DFT results

With DFT-PBE, we obtain for a sheet of Re2SSe3 (lattice fixed to that of W2SSe3) a D(E) averaged from about 0.2 eV below to about 0.2 eV above EF of 0.343 states/eV per atom.

Calculations on a sheet of MnCl3 with LDA+U yield a valence band maximum below the vacuum level of 7.08 eV.

With DFT (LDA), we obtain for WO2Cl (space group P4/mmm) (remark: doubtful) an a-axis length of 3.746 Å.

When unstrained TiSe2 (P-3m1) is measured, the volume is 21.60 Å³/atom (diffraction). With PBE+D3(BJ), we obtain for 1T-TiSe2 (space group P-3m1) (-1.6% biaxial strain in the (0001) plane) a V/N of 20.0 Å^3/atom.

With PET-OMat-S+D3(BJ) (machine-learned potential), we obtain for CuPt-ordered InGaP2 (space group R3m) (-3.6% biaxial strain in the (10-10) plane) an E_strain of 26.36 meV per atom and an average in-plane stress (tensile positive) of -5.369 GPa.

With DFT-PBE, we obtain for TiZrPb2O6 (space group Pmm2, orthorhombic) (remark: doubtful) a mh* (harmonic average over directions) of 0.574 m_0.

With MEAM (force field), we obtain for FeCo2 (space group C2/m) (+3% biaxial strain in the (001) plane) a V/N of 11.3 Å^3/atom.

Calculations on MoSe2 (space group Pa-3, cubic) (lattice fixed to that of RuSe2) with SCAN yield a D(E) averaged from about 0.4 eV below to about 0.4 eV above EF of 0.280 states/eV per atom, a near-EF spin polarization of -37.49 % and a maximum local spin moment of 1.935 μB.

With DFT-PBE, we obtain for Co2GeSi (space group P21, monoclinic) an a-axis length of 4.528 Å, a length of lattice vector b of 4.531 Å, a c of 4.544 Å, a density of 7.787 g/cm3, a mean nearest-neighbor separation of 2.340 Å and an angle between the a and c axes of the conventional cell of 90.63 deg.

With DFT (LDA), we obtain for Os2P2NCl (space group Pc) (-2.25% uniaxial strain along [010]) an a-axis length of 5.599 Å, a length of lattice vector b of 5.472 Å, a c of 5.620 Å, a density of 10.11 g/cm3, a mean nearest-neighbor separation of 2.083 Å and a minimum first-shell distance around Cl of 2.250 Å.

Calculations on Al4InAs3Sb2 (space group R3m, rhombohedral) with DFT-PBEsol yield a mh* (harmonic average over directions) of 0.185 m_0.

With SevenNet-l3i5 (machine-learned potential), we obtain for HfTa2C3 (space group Immm) (+1.5% biaxial strain in the (001) plane) a V/N of 11.8 Å^3/atom.

Calculations on AlInZn3O6 (space group R3m, rhombohedral) with SevenNet-0 (machine-learned potential) yield a ΔEf of -1.85 eV atom⁻¹.

Experiment gives Cr (Im-3m) at ambient pressure a volume of 11.99 Å³/atom (diffraction). With ADP (force field), we obtain for Cr (space group Im-3m, cubic) (pressurized to 9 GPa) a V/N of 11.5 Å^3/atom.

With vdW-DF2, we obtain for Mn2LiNaS4 (space group Pmm2, orthorhombic) (under biaxial strain of +0.5% in the (001) plane) (remark: not the ground state) a D(E) averaged from about 0.2 eV below to about 0.2 eV above EF of 0.416 states/eV per atom, a near-EF spin polarization of 79.68 % and a maximum local spin moment of 3.856 μB.

With MACE-MPA-0+D3(BJ) (machine-learned potential), we obtain for Cu7AgO4 (space group P2/m, monoclinic) a ΔEf of -0.38 eV atom⁻¹.